Simulation summary

* Zn3TeS2 [Cc]: G0W0 with spin-orbit coupling calculated band gap 2.8 eV
* Cu₂CdSnTe₂S₂ [#42]: r2SCAN+rVV10 modulus of rigidity 21 GPa, modulus of elasticity in tension 57 GPa
* In₂SnSe [#122]: r2SCAN+rVV10 mass density 5.45 g/cc, formation energy with respect to competing phases 54 meV/atom, energy of cohesion 3.15 eV atom⁻¹
* Cu₁₆InB₁₅Se₃₂ (110) [#82]: r2SCAN surface energy per unit area 0.3 J/m2
* In₂GeTe [#115]: r2SCAN+rVV10 volume per atom 32 Å3/atom
* SmBiS₃ [#11]: r2SCAN+rVV10 mass density 6.43 g/cc
* DyPd7Au4 [P4/mmm]: r2SCAN (remark: 4f moments left out) total magnetic moment per atom 0.0 μ_B/atom
* sinoite (disilicon dinitride oxide): HSE06 electronic dielectric constant 3.13, frequency of the lowest Γ-point optical mode 183 1/cm, highest zone-centre phonon wavenumber with the longitudinal-optical (LO) correction 1240 1/cm
* CaGa5 [P6/mmm], (20-21) surface: LDA WF 4.0 eV
* Hf5NiSb3 [P63/mcm]: PBEsol formation energy per atom -0.6 eV atom⁻¹
* MnNb₂Te₆ [#12]: r2SCAN+rVV10 mass density 6.96 g/cc, formation energy with respect to competing phases 28 meV/atom, energy of cohesion 4.04 eV atom⁻¹, Fermi-level density of states 0.42 per eV per atom
* Ca2Ni3Ga5 [Ibam]: r2SCAN volume per atom 17 Å3/atom
* Hf3Zr2N4 [C2/m]: r2SCAN total magnetic moment per atom 0.0 μ_B/atom
* ZnScGaO₄ [#160]: r2SCAN self-trapped hole level depth 1.12 eV, self-trapped hole (STH) binding energy 0.273 eV
* MoCoGe [#62]: HSE06 calculated band gap 0.0 eV
* M'-type thulium tantalate: HSE06 (remark: 4f levels left out) calculated band gap 5.7 eV
* AlGeTe [#166]: r2SCAN volume per atom 29 Å3/atom
* Y₃₆TaW₅O₇₂ [#2]: r2SCAN (remark: the magnetic order is undecided) max. atomic moment 0.04 Bohr magnetons, magnetization 0.01 T, absolute DOS spin polarization at E_F 65 %
* AuScW₂O₈ (011) [#13]: r2SCAN surface energy per unit area 0.5 J/m2
* Mn4Ni15Ga [P4/mmm], (001) surface: r2SCAN surface energy per unit area 2.2 J/m2
* Pt₂Ga₃ [#164]: PBEsol volume per atom 16 Å3/atom; vs experiment: volume 15.95 Å³/atom (diffraction)
* 6H-barium ruthenate [#194]: r2SCAN elongation of the crystal's equilibrium form 1.28, flatness of the equilibrium crystal habit 1, proportion of the equilibrium particle surface occupied by the dominant facet type 71 %, average surface energy γ_avg of the Wulff particle 1.09 J/m2, nanoparticle formation energy (size 5 nm) -1.929 eV atom⁻¹, sphericity of the equilibrium crystal shape 0.94
* ScIn₂ (151) [#65]: r2SCAN+rVV10 WF 4.0 eV
* Fe5GaAl2 [I4/mmm]: OFR2 mass density 7.36 g/cc, Fermi-level density of states 0.86 per eV per atom
* CsTmHgS₃ (130) [#63]: HSE06, as a correction to r2SCAN+rVV10 (remark: 4f levels left out) ionization energy (HSE06) 5.39 eV, HSE06 electron affinity 2.33 eV
* Li₅AlSi₂O₈ [#4]: r2SCAN formation energy per atom -2.8 eV atom⁻¹
* In₂Ga₃As₃S₃ [#25]: r2SCAN+rVV10 total magnetic moment per atom 0.0 μ_B/atom
* stannite Cu2HgSiTe4 [I-42m]: r2SCAN+rVV10 average sound velocity v_m 2.12 km/s, max. P-wave velocity V_P over all directions 3.94 km/s, minimum sound velocity over all directions 1.47 km/s, acoustic impedance Z (polycrystal) 24.1 MRayl, Cahill–Watson–Pohl κ_L,min at T = 300 K 0.44 W/(m K)
* KNb6S8 [P-3]: r2SCAN total magnetic moment per atom 0.0 μ_B/atom
* Hf₅ZrN₆ (10-1) [#12]: r2SCAN surface energy per unit area 1.6 J/m2
* NiAlSi [#216]: r2SCAN modulus of rigidity 70 GPa, modulus of elasticity in tension 181 GPa
* Pd₂B (0001) [#164]: r2SCAN WF 4.7 eV